First-principles data

1. trigonal ordered GaTe₀.₂₅Se₀.₅S₀.₂₅ (P3m1), P3m1 ordering, 25% unlike pairs: PBE+D3(BJ) average volume per atom 25.1 Å³ per atom
2. trigonal Fe₃Co₂Ni intermetallic (P-3m1): EAM (force field) average volume per atom 11.4 Å³ per atom
3. tetragonal ordered In₀.₂₅Ga₀.₂₅Al₀.₅N (P-42m): optB86b-vdW average volume per atom 12.0 Å³ per atom
4. rhombohedral ordered Ge₀.₇₅Si₀.₂₅S₂ (R-3m): DFT (LDA) average volume per atom 18.2 Å³ per atom
5. tetragonal Sr₃FeMoO₇ (strontium iron molybdenum oxide) (I4mm): CHGNet 0.3.0 (machine-learned potential) average volume per atom 13.9 Å³ per atom
6. titania (anatase): DFT-PBE average volume per atom 11.7 Å³ per atom [experiment: volume = 11.36 Å³/atom (diffraction)]
7. tetragonal Mn₂Fe₂PtNi₅ intermetallic (P4mm), under uniaxial strain of -1% in the [001] direction: r2SCAN+rVV10 average volume per atom 11.9 Å³ per atom
8. orthorhombic SrGa₂In₂ intermetallic (Imm2): DFT-PBE average volume per atom 26.1 Å³ per atom
9. orthorhombic ordered W₁.₅Mo₁.₅BP (Amm2), +2% (001) biaxial strain: DFT-PBEsol average volume per atom 13.0 Å³ per atom
10. monoclinic Fe₃MgO₂F₆ (P2₁/c): PBE+U average volume per atom 11.8 Å³ per atom
11. anti-Ruddlesden-Popper Ca4Sb2O (I4/mmm): DFT-PBE average volume per atom 26.0 Å³ per atom [experiment: volume = 25.53 Å³/atom (diffraction)]
12. spinel mercury chromium sulfide, under uniaxial strain of -2% in the [001] direction: PET-OMat-S (machine-learned potential) average volume per atom 19.6 Å³ per atom